DFT results

Crystal	Space group	Case	expt.	Method	Result
hexagonal Na1 P1 Sr1	P-62m	-	-	r²SCAN+rVV10	pressure coefficient of the mean refractive index -3.35 10⁻³ per GPa; maximum stress-optic constant C 9.62 per TPa; maximum M2 (longitudinal acoustic mode) 2.27 10⁻¹⁵ s³/kg; highest value of the Brillouin figure n⁷p²/(ρv) 16.0 10⁻⁹ m² s/kg
orthorhombic Au2 Ba3 O6	Pmmm	-	-	r2SCAN meta-GGA	magnetic moment per atom 0.0 μB/atom
triclinic I6 Pb1 Sr1 Zn1	P1	-	-	r²SCAN+rVV10	density 4.93 g/cm^3; decomposition energy (negative if stable) 60 meV/atom; cohesion energy 2.77 eV/atom
orthorhombic Ge1 Pd1 S3	Pmma	-	-	HSE06+D3	magnetic moment per atom 0.0 μB/atom
tetragonal Ag2 Sb2 Sr1	I4/mmm	-	-	r2SCAN meta-GGA	root mean square Fermi velocity 8.05 10⁵ m/s; intermediate-to-minimum plasma frequency ratio 3.2
monoclinic K2 O1 S2 Ti1	C2/c	-	-	HSE06 hybrid DFT	calculated minimum direct energy gap 2.55 eV
rhombohedral Ca1 Ga1 Mg2 N3	R3m	-	-	r2SCAN meta-GGA	mean atomic volume 13 A^3/atom
Ti3SnC	Pm-3m	-	-	r2SCAN meta-GGA	mean atomic volume 15 A^3/atom
KSnS	P-3m1	-	-	r²SCAN+rVV10	mean atomic volume 35 A^3/atom
monoclinic Br6 Ge1 Mg1 Rb2	P21/c	-	-	r²SCAN+rVV10	mean atomic volume 30 A^3/atom
tetragonal Hg1 O48 Re12 Sr6	P422	-	-	r2SCAN meta-GGA	E_form -2.2 eV/atom
tetragonal Ba1 P2 Pt2	I4/mmm	wavelength: 633, thickness: 10	-	PBEsol, from the optical spectrum	free-carrier plasma energy 4.93 eV
cubic Al3 Be1 Ir4	Im-3m	-	-	r2SCAN meta-GGA	κel(300 K) 390 W m⁻¹ K⁻¹
Ba2Sb3	Immm	-	-	r²SCAN+rVV10	calculated band gap Eg 0.0 eV
orthorhombic Br1 Sc1 Se1	Pmmn	-	-	r²SCAN+rVV10	mean atomic volume 27 A^3/atom
trigonal As2 Mg1 O6	P-31m	-	-	HSE06 hybrid DFT	calculated minimum direct energy gap 5.45 eV
monoclinic Bi1 Cl3 F2 Rb2	P21/m	-	-	HSE06 hybrid DFT	calculated minimum direct energy gap 5.19 eV
LiVO3	R3c	-	LiVO3 (C2/c): band gap 3.1 eV (powder, 295 K, diffuse reflectance)	HSE06 hybrid DFT	calculated band gap Eg 3.8 eV
tetragonal H2 Rh1 Y2	I4/mmm	-	-	r2SCAN meta-GGA	magnetic moment per atom 0.0 μB/atom
MgIrPtAl	F-43m	-	-	DFT (PBEsol)	E_form -0.8 eV/atom
tetragonal Cs2 F4 Hg1	I4/mmm	-	-	r2SCAN meta-GGA	ε∞ (r2SCAN) 2.56
tetragonal Cl1 La1 Te1	P4/nmm	-	-	HSE06+D3	magnetic moment per atom 0.0 μB/atom
trigonal Pd1 Po3 Te2	P-3m1	-	-	r2SCAN meta-GGA	E_form -0.1 eV/atom
orthorhombic Nb2 S4 Sr1	Imm2	-	-	r2SCAN meta-GGA	mean atomic volume 21 A^3/atom